Computed values

Experiment gives bulk GaP (zinc blende, F-43m) a band gap of 2.34 eV (10 K). The (110) surface plane of GaP (5.8 Å thick layer) was studied in PBE+D3(BJ), where its computed E_g equals 0.4 eV.

Na9SbP2 [Immm] was studied in PBE0@PBE, where its computed E_g equals 1.8 eV.

In the lab, bulk As2S3 (monoclinic alpha (orpiment), P21/c) shows a band gap of 2.7 eV (optical absorption). A sheet of As2S3 [P21/c] (2 layers) was studied in LDA, where its computed E_g equals 1.6 eV.

Within HSE06@PBE, the (11-20) surface of Li2HfF6 [P-31m] (5.0 Å film) is found to have a computed E_g of 9.2 eV.

Within rSCAN, the (010) surface plane of Ga4PAsSb2 [Cm] (4.1 Å thick layer) is found to have a computed E_g of 1.6 eV.

An ultrathin sheet of PbGeAs2 [Cm] (2-layer slab) was studied in HSEsol, where its computed E_g equals 0.5 eV.

A film with its surfaces parallel to the (11-20) planes of InGaNAs (ca. 8 Å thick, in the ordered crystal's own setting, outermost As sites occupied by Sb) was studied in PBE+D3, where its computed E_g equals 0.4 eV.

As measured, CrBr3 (R-3) has an optical gap of 1.48 eV (1.6 K, photoluminescence). Within rev-vdW-DF2, CrBr3 [R-3] is found to have a computed E_g of 1.3 eV.